Calculated properties

At the r2SCAN meta-GGA level, a (010)-oriented surface of wurtz-stannite CdLi2SiS4 shows a surface energy of 0.3 J m-2. At the r2SCAN+rVV10 level, Ru2TaSc in Fm-3m shows a density of 11.31 g/cm³, an energy relative to competing phases of -59 meV atom⁻¹, a cohesion energy of 7.16 eV atom⁻¹ and a Fermi-level density of states of 0.10 per eV per atom. At the r2SCAN+rVV10 level, SnO in Pmn21 shows a bulk elastic modulus of 21 GPa. When SnO (P4/nmm) is measured, the bulk modulus is 35 GPa (powder, energy-dispersive X-ray diffraction under pressure). At the r2SCAN meta-GGA level, BiPd6Mn in P4/mmm shows a density of 11.66 g/cm³, an energy relative to competing phases of 2 meV atom⁻¹, a cohesion energy of 4.06 eV atom⁻¹ and a Fermi-level density of states of 0.57 per eV per atom. At the HSE06 hybrid DFT level, ZrOTe in P4/nmm shows a heat of formation of -2.3 eV atom⁻¹. According to r2SCAN+rVV10, a (11-20)-oriented surface of GaAu2Mg in P63/mmc has a work function φ of 4.7 eV. According to r2SCAN meta-GGA, a (101)-oriented surface of Sc11Ge10 in I4/mmm has a r2SCAN E_ads(CH4, molecular) of -0.29 eV. According to HSE06 with spin-orbit coupling where it matters, over all directions, UMgPb2O6 in P21/c has an electron effective mass of 6.95 m0. At the r2SCAN meta-GGA level, a (112)-oriented surface of SnZnCuAgTe4 in I-4 (remark: may be polar) shows a surface energy of 0.4 J m-2. At the r2SCAN meta-GGA level, a (100)-oriented surface of Ga3LaCaO7 in Cmm2 shows a surface energy of 1.6 J m-2. According to r2SCAN meta-GGA, a (0001)-oriented surface of WGe2 in P6222 has a work function φ of 4.3 eV. According to r2SCAN+rVV10, Ni4Be3Ge in P4/mmm has a density of 7.28 g/cm³, an energy relative to competing phases of 49 meV atom⁻¹, a cohesion energy of 4.78 eV atom⁻¹ and a Fermi-level density of states of 0.36 per eV per atom. At the r2SCAN+rVV10 level, In15AuAg16Te24Se8 in P1 (remark: the magnetic order is undecided) shows a net spin moment of 0.0 μB per atom. According to r2SCAN meta-GGA, Mo4UNa4O16 in I41/a has a calculated Eg of 0.9 eV. According to HSE06 hybrid DFT, MnSr2SbO6 in I4/m has a calculated Eg of 2.0 eV. At the r2SCAN meta-GGA level, a (11-1)-oriented surface of WLuO4 in P2/c shows a surface energy of 0.9 J m-2. At the DFT-LDA level, La4B6O15 in C2/c shows a net spin moment of 0.0 μB per atom. According to r2SCAN meta-GGA, a (110)-oriented surface of Ag3Pd2Li in P4/mmm has a work function φ of 4.3 eV. According to r2SCAN meta-GGA, AlSe in R3m has a cell volume per atom of 26 Å^3/atom. At the GGA-PBEsol level, Ni7CoSi8 in P-1 shows a cell volume per atom of 12 Å^3/atom. At the the study of a defect (r2SCAN+rVV10, against HSE06's band edges) level, Ga(As) in uzonite (As4S5) shows a defect formation energy (DFE) with EF at the center of the band gap, under defect-favoring growth conditions of 1.08 eV. According to GGA-PBEsol, a (110)-oriented surface of orthorhombic VCaO3 in Pnma has a surface energy of 1.3 J m-2. According to RPBE, the (510) surface of Sc5O2 in C2/c has a RPBE-calculated nitrogen adsorption energy ΔE_N* of -3.30 eV. According to r2SCAN meta-GGA, HgCo2Y6 in Immm has a density of 6.22 g/cm³, an energy relative to competing phases of 21 meV atom⁻¹, a cohesion energy of 4.04 eV atom⁻¹ and a Fermi-level density of states of 0.85 per eV per atom. At the r2SCAN meta-GGA level, Al16Co8B in R3m (no spin) shows a density of 4.74 g/cm³, a cohesion energy of 4.34 eV atom⁻¹ and a Fermi-level density of states of 0.237 per eV per atom. At the r2SCAN meta-GGA level, GaTcGe in I4/mmm shows a bulk elastic modulus of 144 GPa. At the r2SCAN+rVV10, for its lowest face level, Sc3As2Se in Immm shows an E_surf of 0.84 J m-2 and a Φ of 3.44 eV. At the HSE06 hybrid DFT level, TiHf7O16 in P-1 shows a heat of formation of -3.6 eV atom⁻¹. At the r2SCAN meta-GGA level, La3SbSe2 in Immm shows a bulk elastic modulus of 65 GPa. At the r2SCAN meta-GGA level, a (100)-oriented surface of La2C3N6 in C2/m shows a surface energy of 0.4 J m-2. According to r2SCAN meta-GGA, Pt3Ni2 in Cmmm has a net spin moment of 0.6 μB per atom. At the r2SCAN meta-GGA level, DyMg2Ru in Pnma shows a cell volume per atom of 21 Å^3/atom.